According to PET-MAD-S 1.6 (machine-learned potential), CaAl2Si2-type As2BaCd2 has a volume of 27.7 Å³/atom. At the SevenNet-0 (machine-learned potential) level, cubic GeRu2Si in Fm-3m, No. 225 shows a volume of 13.5 Å³/atom. According to PET-OMAD-S (machine-learned potential), half-Heusler TiNiGe in F-43m has a volume of 14.6 Å³/atom. According to SevenNet-l3i5 (machine-learned potential), ScAlN2 in P3m1 (+1.6% biaxial strain in the (0001) plane) has a volume of 12.7 Å³/atom. According to DFT (PBEsol), cubic Al3Cu in Pm-3m, No. 221 has a volume of 14.8 Å³/atom. At the DFT-LDA level, cubic Ga2Zn in Fm-3m, No. 225 shows a volume of 17.5 Å³/atom. At the PET-MAD-S 1.6 (machine-learned potential) level, tetragonal AlCuTi2 in I4/mmm, No. 139 shows a volume of 14.8 Å³/atom. According to DFT (PBE), tetragonal C2Ca has a volume of 16.2 Å³/atom. Experimentally, C2Ca (P-1) has a volume of 16.32 Å³/atom (diffraction). According to DFT (PBEsol), monoclinic Ga2Se3 in C2/m, No. 12 has a volume of 22.5 Å³/atom. Experimentally, Ga2Se3 (Cc) has a volume of 24.56 Å³/atom (diffraction). At the DFT (PBE) level, Li in Im-3m shows a volume of 20.3 Å³/atom. In experiments on Li (Im-3m), the volume is 21.05 Å³/atom (20 K, diffraction). At the DFT (PBEsol) level, rock-salt SeSr ((001) biaxial strain, ε = -2.4%) shows a volume of 28.6 Å³/atom. Measurements on unstrained SeSr (Fm-3m) find a volume of 30.23 Å³/atom (diffraction). At the DFT (r2SCAN) level, NaCl-type ILi (at 1 GPa) shows a volume of 25.9 Å³/atom. When ILi (Fm-3m) at ambient pressure is measured, the volume is 27.00 Å³/atom (diffraction). At the DFT-LDA level, rhombohedral KLaS2 in R-3m, No. 166 shows a volume of 27.1 Å³/atom. Measurements on it find a volume of 28.79 Å³/atom (300 K, diffraction). According to DFT (PBE), rock-salt LiBr in Fm-3m has a volume of 20.9 Å³/atom. In experiments on it, the volume is 20.81 Å³/atom (diffraction). At the MEAM (force field) level, face-centered cubic Ti ((111) biaxial strain, ε = -0.8%) shows a volume of 17.5 Å³/atom. When unstrained Ti (P63/mmc) is measured, the volume is 17.64 Å³/atom (diffraction). At the GFN1-xTB (tight binding) level, tetragonal As2GaIn in P-4m2, No. 115 shows a volume of 25.2 Å³/atom.